Simulation summary

MS1 predicts that K2NaNbSe4 (space group I-42m) has a mean atomic volume of 31.0 Å3/atom.
r2SCAN+D3(BJ)-ATM predicts that yttrium digermanate (space group P21/m) has a mean atomic volume of 13.6 Å3/atom. As measured, Y2Ge2O7 (P43212) has a volume of 13.01 Å³/atom (295 K, diffraction).